## Eu3Sb4S9 (space group Pnma)
r2SCAN+rVV10, corrected for spin-orbit coupling results
theoretical Eg: 0.00 eV

## Ti3AlC2 (space group P63/mmc)
OFR2 results
lattice parameter a: 3.062 Å
lattice constant c: 18.557 Å
experiment: a = 3.06, c = 18.66 Å (powder, X-ray diffraction)